First-principles data

Ca2LaNi (P4mm) by hybrid DFT (HSE06) → DOS near E_F (about ±0.2 eV) 0.714 states/eV per atom, mean carrier speed at the Fermi energy 3.440 10⁵ m/s
MoN2 (P63/mmc), -1.2% uniaxial strain along [11-20] by r²SCAN+rVV10 → V/N 9.4 Å³/atom
Zr3N (P6322) by DFT-PBEsol → ρ_ab (phonon-limited, 300 K) 57.63 μΩ cm, phonon resistivity ρ_ph parallel to c at T = 300 K 42.93 μΩ cm, total EPC strength λ 0.274, electronic mean free path at T = 300 K 6.032 nm
CsLiCl2 (P4/nmm, #129) by HSE06@PBE → computed lowest direct bandgap 6.702 eV
CsAuHgTe2 (Cmme) by hybrid DFT (HSE06) → formation energy from the elements -0.58 eV/atom
K2TiO3 (Imm2, #44) by HSE06+BSE → binding energy of the lowest zero-momentum exciton 1.649 eV, first bright exciton energy E_X 3.480 eV, real part of the complex refractive index at 589 nm with excitonic effects 1.947
FrCdICl2 (P4/mmm, #123) by LAK → V/N 35.1 Å³/atom
PN2F5 (Immm) by rVV10 → electron effective mass 1.38 m₀
SnS2 (Fd-3m), -1.2% uniaxial strain along [001] by DFT (LDA) → minimum optical phonon frequency ω_min at the Γ point (imaginary modes negative) 58.59 cm-1
ZrTi2W (P4/mmm, #123) by PET-OMat-S (machine-learned potential) (remark: without LO-TO splitting) → highest Γ-point phonon frequency 265 cm-1
Ca2TeF2 (I4/mmm, #139), in the Sr2TeF2 lattice by hybrid DFT (HSE06) → computed lowest direct bandgap 2.897 eV
RbAgGaF6 (C2, #5) by DFT (LDA) → formation energy from the elements -2.40 eV/atom
sphalerite ZnSe, under uniaxial strain of -1.5% in the [001] direction by DFT-PBEsol → V/N 22.3 Å³/atom; vs observed: unstrained ZnSe (F-43m): volume 22.55 Å³/atom (diffraction)
MgCdHgZnS4 (Pm, #6) by DFT (r2SCAN) (remark: doubtful) → directional harmonic mean hole mass ⟨1/m_h*⟩⁻¹ 0.416 m₀
AlBN2 (P3m1, #156), at 5 gigapascals by TPSS → computed lowest direct bandgap 5.182 eV
RbBrF2 (P63/mmc, #194) by PBE0-1/3+SOC → computed energy band gap 6.08 eV
LiCaCO3F (P-6m2, #187) by GW (G0W0@r²SCAN) → computed energy band gap 6.79 eV
AlGaTe2 (Cm, #8) by DFT (LDA) → formation energy from the elements -0.37 eV/atom
Ta3MoW2B6 (C2, #5) by PET-OMat-S (machine-learned potential) → shear sound speed (polycrystalline) 3.754 km/s, θ_D from elastic constants 558.8 K
BaIr2Ni (R3m, #160) by DFT (r2SCAN) → formation energy from the elements -0.18 eV/atom
WCuAl2 (P4/mmm, #123) by HSEsol → computed energy band gap 0.00 eV
Rh2AlSi2 (C2/m, #12) by hybrid DFT (HSE06) → DOS near E_F (about ±0.4 eV) 0.196 states/eV per atom
Ag2TeI4 (I4/m, #87), biaxially strained by -1.6% in the (100) plane by hybrid DFT (HSE06) → minimum optical phonon frequency ω_min at the Γ point (imaginary modes negative) 31.96 cm-1
TiNbCAs (P-6m2, #187) by hybrid DFT (HSE06) → formation energy from the elements -0.97 eV/atom